Calculated properties

When LaAgSi (P-62m) is calculated with r²SCAN, the volume is 22.9 Å³/atom.
We ran r2SCAN+rVV10 on LuNi4Cd (F-43m) and found that its volume is 13.5 Å³/atom.
Experiment gives Cd2P2O7 (P-1) a volume of 12.12 Å³/atom (292 K, diffraction). We ran PBE0 on Cd2P2O7 (C2/m) and found that its volume is 12.6 Å³/atom.
We ran r²SCAN on DyNiB4 (Pbam) and found that its volume is 9.6 Å³/atom.
When CaPt2Ge2 (P4/nmm) is calculated with r2SCAN+rVV10, the volume is 18.5 Å³/atom.
When NaBa2MoO6 (R3m) is calculated with r2SCAN+U, the volume is 14.6 Å³/atom.
Experimentally, RbGdO2 (R-3m) has a volume of 17.79 Å³/atom (diffraction). When RbGdO2 (R-3m) is calculated with r²SCAN, the volume is 17.7 Å³/atom.
Measurements on SmCoO3 (Pnma) find a volume of 10.59 Å³/atom (diffraction). When orthorhombic SmCoO3 is calculated with r²SCAN, the volume is 10.6 Å³/atom.
We ran GGA-PBE on LiMgHf2Sb2 (P-4m2) and found that its volume is 21.2 Å³/atom.
We ran r²SCAN on KBaCa2Sb2F (Cmcm) and found that its volume is 31.0 Å³/atom.
When NaYTe2 (R-3m) is calculated with r2SCAN+rVV10, the volume is 31.1 Å³/atom.
As measured, CaSi2B2O8 (Pnma) has a volume of 10.46 Å³/atom (diffraction). We ran r²SCAN on CaSi2B2O8 (P21/c) and found that its volume is 10.5 Å³/atom.
When ThCBr (C2/m) is calculated with r2SCAN+D4, the volume is 23.8 Å³/atom.
We ran r²SCAN on Na2Sc2Si3O10 (P-1) and found that its volume is 11.8 Å³/atom.
Measurements on LuPt2Si2 (I4/mmm) find a volume of 16.67 Å³/atom (diffraction). We ran r²SCAN on LuPt2Si2 (I4/mmm) and found that its volume is 16.7 Å³/atom.
When Cs3Ni2Ru4As6 (Immm) is calculated with r2SCAN+rVV10, the volume is 23.0 Å³/atom.
When Li2RaBaH6 (Fm-3m) is calculated with r²SCAN, the volume is 13.4 Å³/atom.
When Ra2RuH6 (P63mc) is calculated with r2SCAN+rVV10, the volume is 14.7 Å³/atom.
We ran LDA on CuTa2PS2 (P63mc) and found that its volume is 15.3 Å³/atom.
We ran GGA-PBE on Nb3S4 (P63/m) and found that its volume is 19.5 Å³/atom.
We ran r²SCAN on FeCoAs (P-62m) and found that its volume is 12.5 Å³/atom.
When Ba2PdBi (Fm-3m) is calculated with r2SCAN+rVV10, the volume is 34.1 Å³/atom.
When Ba2Ru (P-3m1) is calculated with GGA-PBE, the volume is 41.6 Å³/atom.
We ran r²SCAN on Co4Zn (P3m1) and found that its volume is 11.2 Å³/atom.